First-principles data

Within PET-OMAD-S (machine-learned potential), InS (F-43m) is found to have a volume of 30.3 Å³/atom. When InS (Pnnm) is measured, the volume is 23.29 Å³/atom (diffraction).
AgAuSn<sub>6</sub>Bi<sub>2</sub> (P2) was studied in PBEsol, where its volume equals 25.9 Å³/atom.
CuAu-ordered In<sub>0.5</sub>Ga<sub>0.5</sub>Sb (under biaxial strain of +0.5% in the (001) plane) was studied in PBE+D3(BJ), where its volume equals 32.0 Å³/atom.
L12 AuCu<sub>3</sub> was studied in PBE, where its volume equals 13.5 Å³/atom. As measured, it has a volume of 13.08 Å³/atom (diffraction).
Within r2SCAN, Ni<sub>3</sub>Sn<sub>4</sub> (C2/m) is found to have a volume of 17.7 Å³/atom. As measured, it has a volume of 17.86 Å³/atom (diffraction).
Rb<sub>2</sub>FeCoF<sub>6</sub> (Fm-3m) was studied in PBE+U, where its volume equals 15.0 Å³/atom.
Na<sub>2</sub>CoSn<sub>2</sub>O<sub>6</sub> (Fdd2) was studied in PBE+U, where its volume equals 16.8 Å³/atom.
Within r2SCAN, LuNi<sub>2</sub>B<sub>2</sub>C (I4/mmm) (under biaxial strain of -0.5% in the (110) plane) is found to have a volume of 10.4 Å³/atom.
ordered Hf<sub>0.25</sub>Ti<sub>0.75</sub>Si (Pm) (under biaxial strain of -1.2% in the (001) plane) was studied in PET-OMat-S (machine-learned potential), where its volume equals 15.3 Å³/atom.
Within PBE, ordered Ga<sub>0.6</sub>Al<sub>0.4</sub>As (R3m) is found to have a volume of 23.6 Å³/atom.
Within r2SCAN, NaOsCa<sub>2</sub>O<sub>6</sub> (Fm-3m) is found to have a volume of 12.5 Å³/atom.
Within PET-OMat-S+D3(BJ) (machine-learned potential), LuVS<sub>4</sub> (I4<sub>1</sub>/amd) (under uniaxial strain of -1% in the [110] direction) is found to have a volume of 22.5 Å³/atom.
ordered ZrSe<sub>0.5</sub>Te<sub>1.5</sub> (P3m1) was studied in rev-vdW-DF2, where its volume equals 29.1 Å³/atom.
Within PBE, NbSn<sub>2</sub>O<sub>6</sub> (P-3m1) is found to have a volume of 11.3 Å³/atom.
Within PET-OMAD-S (machine-learned potential), rock-salt CaO (Fm-3m) is found to have a volume of 13.5 Å³/atom. As measured, it has a volume of 13.92 Å³/atom (300 K, diffraction).
ilmenite-type ZnTiO<sub>3</sub> was studied in PET-OMat-S (machine-learned potential), where its volume equals 10.7 Å³/atom.
Within PET-OMAD-S (machine-learned potential), ordered Sn<sub>0.8</sub>Ge<sub>0.2</sub>S<sub>0.6</sub>Te<sub>0.4</sub> (R3m) (under biaxial strain of +0.5% in the (0001) plane) is found to have a volume of 25.4 Å³/atom.
Within PBEsol, MnNiAsBr (P3m1) (under 16 GPa) is found to have a volume of 14.2 Å³/atom.
LiPd<sub>2</sub>Sn (Fm-3m) was studied in r²SCAN+rVV10, where its volume equals 15.4 Å³/atom. As measured, it has a volume of 15.36 Å³/atom (diffraction).
Within PET-MAD-S 1.6 (machine-learned potential), Ca4PBiO (I4mm) (+1% biaxial strain in the (100) plane) is found to have a volume of 24.7 Å³/atom.
W3MoS8 (P-6m2) (+1.5% biaxial strain in the (0001) plane) was studied in PBE+D3(BJ), where its volume equals 17.8 Å³/atom.
Within PBE, ordered In<sub>0.5</sub>Al<sub>0.5</sub>As<sub>0.875</sub>Sb<sub>0.125</sub> (Pm) is found to have a volume of 27.2 Å³/atom.
Within PBEsol, ordered CsSn<sub>0.5</sub>Ge<sub>0.5</sub>Br<sub>3</sub> (P4/mmm) is found to have a volume of 35.8 Å³/atom.
Within r2SCAN, SbNbO<sub>4</sub> (Pna2<sub>1</sub>) (under biaxial strain of -1% in the (001) plane) is found to have a volume of 13.4 Å³/atom. Measurements on unstrained SbNbO4 (Pna21) find a volume of 13.47 Å³/atom (diffraction).